hexagonal HfTe2 (hafnium(IV) telluride) [#186] (+2% biaxial strain in the (0001) plane) was studied in optB88-vdW (remark: without LO-TO splitting), where its highest zone-center phonon equals 170 cm⁻¹.
Within PBEsol, MoPtZn [P4mm] (remark: without LO-TO splitting) is found to have a highest zone-center phonon of 244 cm⁻¹.
Within HSE06, ZrSi2 [Cmcm] (-2% biaxial strain in the (001) plane) (remark: without LO-TO splitting) is found to have a highest zone-center phonon of 456 cm⁻¹.
When NiS (R3m) is measured, the highest zone-centre phonon is 370 cm⁻¹ (Raman). Within HSE06, α-nickel monosulfide [#194] (remark: without LO-TO splitting) is found to have a highest zone-center phonon of 281 cm⁻¹.
Within PBEsol, rhombohedral ordered Mg0.25Hg0.75S0.5Te0.5 [#160] (+2% biaxial strain in the (0001) plane, other dimensions held) (remark: without LO-TO splitting) is found to have a highest zone-center phonon of 261 cm⁻¹.
In experiments on ZnGeN2 (Pna21), the highest zone-centre phonon is 785.9 cm⁻¹ (single crystal, polarized micro-Raman). Within PBEsol, ZnGeN2 [I-42d] (remark: without LO-TO splitting) is found to have a highest zone-center phonon of 746 cm⁻¹.
In the lab, unstrained C (graphite, P63/mmc) shows a highest zone-centre phonon of 1587 cm⁻¹ (single crystal, E1u mode, infrared-active). Within BEEF-vdW, graphite (carbon) [#194] (+1.2% shear strain between [11-20] and [0001]) (remark: doubtful: it relaxed to a cell whose proportions differ from the given one's by over 8%; without LO-TO splitting) is found to have a highest zone-center phonon of 1568 cm⁻¹.
ZnAl4As4S [R3m] was studied in r2SCAN+D3(BJ)-ATM (remark: without LO-TO splitting), where its highest zone-center phonon equals 457 cm⁻¹.
Within rVV10, BaPbI [R-3m] (+1% uniaxial strain along [11-20]) (remark: without LO-TO splitting) is found to have a highest zone-center phonon of 113 cm⁻¹.
Within HSE06, tetragonal Co1 Ni1 Ta4 [#97] (+1.5% uniaxial strain along [001]) (remark: without LO-TO splitting) is found to have a highest zone-center phonon of 323 cm⁻¹.
trigonal ordered InP0.5As0.25Sb0.25 [#156] (at 4 GPa) was studied in vdW-DF2 (remark: without LO-TO splitting), where its highest zone-center phonon equals 302 cm⁻¹.
Within SevenNet-0 (machine-learned potential), tetragonal ordered Ba0.25Sr0.75ClF [#107] (remark: without LO-TO splitting) is found to have a highest zone-center phonon of 258 cm⁻¹.
Within PBEsol, orthorhombic Br2 Cd1 Cl2 Li2 [#65] (on the lattice of Li2MgCl2Br2) (remark: without LO-TO splitting) is found to have a highest zone-center phonon of 315 cm⁻¹.
cubic In2 La6 N1 O1 [#225] was studied in PET-OMAD-S (machine-learned potential) (remark: without LO-TO splitting), where its highest zone-center phonon equals 318 cm⁻¹.
Within SevenNet-0 (machine-learned potential), orthorhombic Pd2 V1 W1 [#65] (remark: without LO-TO splitting) is found to have a highest zone-center phonon of 215 cm⁻¹.
Nb2PtAl3 [Cmmm] (+2% biaxial strain in the (001) plane) was studied in PBEsol (remark: without LO-TO splitting), where its highest zone-center phonon equals 341 cm⁻¹.